Computed values

| crystal | space group | case | method | remark | mean atomic volume [A^3/atom] | measured |
|---|---|---|---|---|---|---|
| monoclinic BaTiO3 | Pm | +1.5% (001) biaxial strain | rigid-ion Morse (force field) | doubtful | 13 | unstrained BaTiO3 (R3m): volume = 12.84 Å³/atom (diffraction) |
| tetragonal Sc2AlN3 | I4/mmm | - | SevenNet-0+D3(BJ) (machine-learned potential) | - | 10 | - |
| TaNbAs2O10 | Pm | - | DFT (r2SCAN) | - | 11 | - |
| Au2PdIn3Sn6 | Cm | +0.75% biaxial strain in the (100) plane | PET-OMAD-S (machine-learned potential) | - | 25 | - |
| cubic BiSn | Fm-3m | uniaxial strain ε = +2% along [110] | DFT (PBE) | - | 32 | - |
| monoclinic In3AlGaP5 | Cm | - | MACE-MPA-0 (machine-learned potential) | - | 24 | - |
| trigonal TiNb2CN2 | P-3m1 | - | DFT (PBE) | - | 11 | - |
| rutile-type FeF2 | - | - | LDA+U | - | 12 | volume = 12.16 Å³/atom (diffraction) |
| anti-Ruddlesden-Popper Sr4Sb2O | - | - | SevenNet-l3i5 (machine-learned potential) | - | 31 | - |
| orthorhombic In5P2As3 | Imm2 | +1.5% (010) biaxial strain | DFT (r2SCAN) | - | 28 | - |
| orthorhombic CdHgTe2 | Pmn21 | - | DFT (r2SCAN) | - | 35 | - |
| Hf2InC MAX phase | - | - | PET-OMat-S (machine-learned potential) | - | 18 | - |
| monoclinic YAl3N4 | C2/m | - | SevenNet-0+D3(BJ) (machine-learned potential) | - | 10 | - |
| tetragonal Fe6PtPd5 | P4/mmm | uniaxial strain ε = -2.4% along [100] | MACE-MPA-0 (machine-learned potential) | - | 14 | - |
| alpha-MoB2 | - | - | DFT (r2SCAN) | - | 9 | volume = 8.27 Å³/atom (diffraction) |
| tetragonal AlGaP2 | P-4m2 | - | GFN1-xTB (tight binding) | - | 22 | - |